First-principles data

In4TeSeS2 (space group P3m1, trigonal) / PBE+D3(BJ) / mean atomic volume: 29 Å³ per atom
monoclinic Y<sub>2</sub>GeSiO<sub>7</sub> (space group #6), -1% isotropic strain within the (001) plane / DFT-PBE / mean atomic volume: 13 Å³ per atom
hexagonal Ge<sub>2</sub>Sb<sub>2</sub>Te<sub>5</sub> (space group #164), uniaxial [11-20] strain of -2% / optB88-vdW / mean atomic volume: 32 Å³ per atom
TiW7 (space group P2/m) / DFT-PBE / mean atomic volume: 16 Å³ per atom
trigonal Ga<sub>3</sub>InSe<sub>3</sub>S (space group #156), -2% isotropic strain within the (0001) plane / PBE+D3(BJ) / mean atomic volume: 24 Å³ per atom
L12 InAg<sub>3</sub> / DFT (r2SCAN) / mean atomic volume: 18 Å³ per atom [experiment: volume 17.79 Å³/atom (diffraction)]
rhombohedral B<sub>2</sub>NP (space group #160) / optB88-vdW / mean atomic volume: 9 Å³ per atom
B2 CsBr / DFT-PBE / mean atomic volume: 42 Å³ per atom